Simulation summary

| Crystal | Space group | Case | Theory | Mean atomic volume [Å³ per atom] | measured |
|---|---|---|---|---|---|
| tantalum niobium carbide (TaNb₂C₂) | R3̄m | no spin | DFT (r2SCAN) | 12.9 | - |
| SO2 | Aea2 | - | r2SCAN+rVV10 | 17.0 | volume = 18.45 Å³/atom (143 K, diffraction) |
| Cr2CoGa | P2/m | - | DFT (r2SCAN) | 12.6 | - |
| niobium vanadium telluride (Nb₃V₂Te₄) | C2/m | - | DFT (PBEsol) | 20.2 | - |
| InO | I4/mmm | - | r2SCAN+U | 18.2 | - |
| intermetallic Ti₂Ni₃Bi₃ | P1̄ | - | r2SCAN+rVV10 | 19.8 | - |
| zirconium palladium arsenide (Zr₃Pd₄As₄) | Pm | - | DFT (r2SCAN) | 18.2 | - |
| intermetallic V₃Mn₂Fe | Pm | - | DFT (r2SCAN) | 12.7 | - |